{"compound": "rock-salt TiN", "space_group": "Fm-3m", "system": "+3% uniaxial strain along [001]", "method": "r2SCAN", "mean atomic volume [Å³/atom]": 9.7, "measured": "unstrained TiN (Fm-3m): volume 9.51 Å³/atom (diffraction)"}
{"compound": "ordered W0.125Mo0.875N", "space_group": "P-6m2, No. 187", "system": "+1.6% (0001) biaxial strain", "method": "PBE", "mean atomic volume [Å³/atom]": 10.3}
{"compound": "Sc3GaN4", "space_group": "Pmmm", "method": "r2SCAN+rVV10", "mean atomic volume [Å³/atom]": 10.9}
{"compound": "WRuN2", "space_group": "Cc", "method": "PET-OMat-S (machine-learned potential)", "mean atomic volume [Å³/atom]": 10.6}
{"compound": "Ga2InAs2P", "space_group": "P3m1, No. 156", "method": "PBE", "mean atomic volume [Å³/atom]": 24.7}
{"compound": "Y3GaN4", "space_group": "P3m1, No. 156", "method": "vdW-DF-cx", "remark": "doubtful: it relaxed to a cell whose proportions differ from the given one's by over 8%", "mean atomic volume [Å³/atom]": 16.1}
{"compound": "Sn4CuAu3", "space_group": "P-3m1", "system": "+2% biaxial strain in the (0001) plane", "method": "AM05", "mean atomic volume [Å³/atom]": 22.3}
{"compound": "In2GaSb3", "space_group": "P3m1", "system": "-2% uniaxial strain along [0001]", "method": "PBEsol", "mean atomic volume [Å³/atom]": 32.3}
{"compound": "MoTiN2", "space_group": "P-6m2, No. 187", "system": "under uniaxial strain of -1.2% in the [1-100] direction", "method": "PBE", "mean atomic volume [Å³/atom]": 9.8}
{"compound": "Au5Ba", "space_group": "P6/mmm, No. 191", "method": "r2SCAN", "mean atomic volume [Å³/atom]": 22.6, "measured": "volume 21.23 Å³/atom (diffraction)"}
{"compound": "CdZnSe2", "space_group": "P3m1", "system": "at 2 GPa", "method": "PBEsol", "mean atomic volume [Å³/atom]": 24.3}
{"compound": "NiRu2", "space_group": "P-3m1, No. 164", "method": "PBEsol", "mean atomic volume [Å³/atom]": 12.6}
{"compound": "ordered MgBr0.5Cl1.5", "space_group": "P-1, No. 2", "method": "PBE+D3(BJ)", "mean atomic volume [Å³/atom]": 23.3}
{"compound": "L10 PdFe", "space_group": "P4/mmm, No. 123", "system": "P = 1.5 GPa", "method": "PBEsol", "mean atomic volume [Å³/atom]": 13.1}
{"compound": "In4Ag3", "space_group": "I4/mmm, No. 139", "method": "r2SCAN", "mean atomic volume [Å³/atom]": 22.0}
{"compound": "CuLi2F4", "space_group": "P21/c, No. 14", "method": "r2SCAN", "mean atomic volume [Å³/atom]": 9.5}
{"compound": "MgPd", "space_group": "P4/mmm, No. 123", "method": "PET-MAD-S 1.6 (machine-learned potential)", "remark": "doubtful: it relaxed to a cell whose proportions differ from the given one's by over 8%", "mean atomic volume [Å³/atom]": 15.7, "measured": "MgPd (Pm-3m): volume 15.19 Å³/atom (diffraction)"}
{"compound": "Ti3Pb", "space_group": "P63/mmc", "method": "EAM (force field)", "mean atomic volume [Å³/atom]": 22.1}
{"compound": "ZnHg2Mg3Se6", "space_group": "P3m1, No. 156", "method": "PET-OMAD-S (machine-learned potential)", "mean atomic volume [Å³/atom]": 26.4}
{"compound": "MnFe3", "space_group": "C2/m", "method": "MACE-MPA-0 (machine-learned potential)", "mean atomic volume [Å³/atom]": 10.7}
{"compound": "Ni3IrGeSi3", "space_group": "Pm, No. 6", "method": "BLYP", "mean atomic volume [Å³/atom]": 14.2}
{"compound": "RuNiSi4", "space_group": "R-3m", "system": "at 2.5 GPa", "method": "r2SCAN", "mean atomic volume [Å³/atom]": 13.7}
{"compound": "ordered Sc0.625In0.375N", "space_group": "Pmm2, No. 25", "method": "PBE", "mean atomic volume [Å³/atom]": 12.1}
{"compound": "cubic Laves phase Zn2Hf", "method": "PBEsol", "mean atomic volume [Å³/atom]": 15.5, "measured": "volume 16.34 Å³/atom (diffraction)"}